compound, symmetry, case, method, remark, mean atomic volume [Å3/atom], experimental value
Pd₅Co, P6̄m2, biaxially strained by +0.8% in the (0001) plane, r²SCAN+rVV10, -, 14.4, -
ErKO₂, R3̄m, +0.8% [0001] uniaxial strain, PBEsol, "doubtful: the cells may be in different spin or electronic states, so their differences needn't come from the stated change", 15.7, unstrained ErKO2 (R-3m): volume 15.78 Å³/atom (diffraction)